Simulation summary

1. MgLaPd2Ga (I-4m2): DFT (PBEsol) (remark: without LO-TO splitting) top optical phonon 273 cm-1
2. Ti2MoPd (P4/mmm): HISS density of states within about 0.2 eV of the Fermi level 0.448 states/eV per atom, mean Fermi velocity 5.079 10⁵ m/s
3. bromellite (beryllium oxide): DFT (PBEsol) volume 6.9 Å³/atom; vs lab value: volume 6.90 Å³/atom (diffraction)
4. K2PtSeS (C2/c): PET-OMat-S (machine-learned potential) bulk modulus 30 GPa
5. Zr3HfTi2Ge2Si (Amm2): rMS-RPBEl density of states within about 0.4 eV of the Fermi level 0.676 states/eV per atom, energy of mixing from Zr3Ti3Ge2Si and Zr3Hf3Ge2Si in the P-62m structure 6.248 meV/atom
6. InGa2AlN2As2 (Pm): DFT (PBEsol) density of states within about 0.2 eV of the Fermi level 0.180 states/eV per atom
7. MgTe (R3m), +0.5% biaxial strain in the (0001) plane: DFT (PBEsol) volume 33.6 Å³/atom; vs lab value: unstrained MgTe (P63mc): volume 33.00 Å³/atom (diffraction)
8. beta-tin, uniaxial strain ∥ [001]: -1%: DFT (PBEsol) volume 26.7 Å³/atom; vs lab value: unstrained Sn (I41/amd): volume 27.06 Å³/atom (298 K, diffraction)